First-principles data

[DFT (PBEsol)] Ag2CuSn [P3m1, trigonal]: average volume per atom = 17.5 Å3/atom
[SevenNet-0 (machine-learned potential)] Ta2AsP [P-6m2], +1% uniaxial strain along [11-20]: average volume per atom = 16.8 Å3/atom
[CHGNet 0.3.0 (machine-learned potential)] CoNi3Si8 [R-3m, rhombohedral], uniaxially strained by +1% along [100]: average volume per atom = 13.1 Å3/atom
[EAM (force field)] CuAl5 [P-3m1, trigonal], uniaxially strained by -1.5% along [0001]: average volume per atom = 15.9 Å3/atom
[SevenNet-0 (machine-learned potential)] HfTiN2 [P-3m1]: average volume per atom = 10.7 Å3/atom
[rev-vdW-DF2] PbSi4C2Ge3 [R3m, rhombohedral]: average volume per atom = 17.6 Å3/atom
[revPBE+D3(BJ)] Ba2PCl [R-3m, rhombohedral]: average volume per atom = 34.9 Å3/atom; vs measured: volume 35.15 Å³/atom (diffraction)
[MACE-MPA-0 (machine-learned potential)] Si2CN4 [Aea2, orthorhombic], +3.6% biaxial strain parallel to (001): average volume per atom = 14.3 Å3/atom
[PET-OMat-S+D3(BJ) (machine-learned potential)] Hf2SSe3 [P3m1, trigonal]: average volume per atom = 23.6 Å3/atom
[DFT (PBE)] Sr2AgO4 [I4/mmm, tetragonal]: average volume per atom = 15.0 Å3/atom
[PET-OMat-S (machine-learned potential)] GeSi2O6 [C222, orthorhombic], at 6 GPa: average volume per atom = 14.2 Å3/atom
[DFT (PBEsol)] MnFePt6 [Fm-3m, cubic] (remark: not the ground state): average volume per atom = 14.4 Å3/atom
[DFT (PBE)] Ge3P4 [Fd-3m]: average volume per atom = 19.8 Å3/atom
[optB88-vdW] w-BN: average volume per atom = 6.1 Å3/atom; vs measured: BN (F-43m): volume 5.91 Å³/atom (diffraction)
[DFT (PBE)] HfTi3O8 [Cm, monoclinic], -2.25% biaxial strain parallel to (001): average volume per atom = 12.7 Å3/atom
[DFT (PBEsol)] B1 InN: average volume per atom = 12.6 Å3/atom; vs measured: InN (P63mc): volume 15.39 Å³/atom (diffraction)